First-principles data

Crystal & Symmetry & Case & observed & Theory & Remark & Result \\
\hline
CsCuCl3 & C2221 & +0.5% biaxial strain in the (001) plane & CsCuCl3 (perovskite): optical gap = 2.2 eV (film, direct, UV-Vis Tauc plot) & HSE06 & - & calculated band gap 0.7 eV \\
In₂Ga₃YN₆ & P3m1, trigonal & under biaxial strain of +0.75% in the (0001) plane & - & HSE06@PBE & - & calculated band gap 1.6 eV \\
wurtzite H₄NF & - & - & - & PBE+D4 & - & effective mass of electrons 0.63 m_0 \\
WTaNbMo₃ & Cmm2, orthorhombic & - & - & PBEsol & - & volume 16 Å3/atom \\
Zr₃TiC₄ & Pm3̄m, cubic & - & - & LAK & doubtful: it includes the strain energy of another functional's geometry & ΔEf -0.9 eV per atom \\
magnesium monoxide & P4₂/mnm, tetragonal & - & MgO (magnesia, Fm-3m): density = 3.58 g/cm³ & r2SCAN & - & ρ_calc 2.722 g cm⁻³; mean distance to the closest neighbouring atom 1.949 Å; lattice constant a 5.490 Å; c 3.263 Å; mean distance between the magnesium site and the 4 closest atoms 1.970 Å \\
Cu₂CdSnO₄ & C2/m, monoclinic & under biaxial strain of -1% in the (001) plane & - & PBEsol+U & - & volume 14 Å3/atom \\
Bi₂Sb₂Se₃Te₃ & R3m, rhombohedral & under biaxial strain of +1% in the (0001) plane & - & MACE-MPA-0+D3(BJ) (machine-learned potential) & - & volume 30 Å3/atom \\
ZrNbFe₄ & F4̄3m, cubic & - & - & PBE & - & magnetic moment 0.9 Bohr magnetons per atom \\
AgAu3O2 & R-3m & - & - & GW (G₀W₀@PBE) & - & calculated Eg^dir 1.863 eV \\
tin(IV) oxide & P3₂21, trigonal & pressure: 8 GPa & SnO2 (P42/mnm): band gap = 3.7 eV (n-type) & HSE06@PBE & - & calculated band gap 2.5 eV \\
zircon-type LuVO4 & I41/amd & +4.5% uniaxial strain along [001], other dimensions held & - & r2SCAN & - & effective mass of electrons 1.22 m_0 \\
Mo₂S₃Se & P3m1, trigonal & - & Mo2S3Se (alloy, P63/mmc): optical gap = 1.79 eV (1 layer, photoluminescence) & HSE06@PBE & - & calculated band gap 1.2 eV \\
ScHf₂Nb & Pmm2, orthorhombic & under biaxial strain of +1.5% in the (001) plane & - & PBE & - & density of states N(E) averaged over approximately EF ± 0.2 eV 0.959 states/eV per atom; average Fermi velocity 2.822 10⁵ m/s; elastic strain energy 4.937 meV/atom; mean in-plane normal stress in the tension-positive convention 2.610 GPa \\
CrWN2 & Cm & - & - & PBEsol & - & mean distance between the tungsten site and the 5 closest atoms 2.078 Å \\
W2TaSi6 & Fmmm & - & - & SevenNet-0 (machine-learned potential) & - & volume 14 Å3/atom \\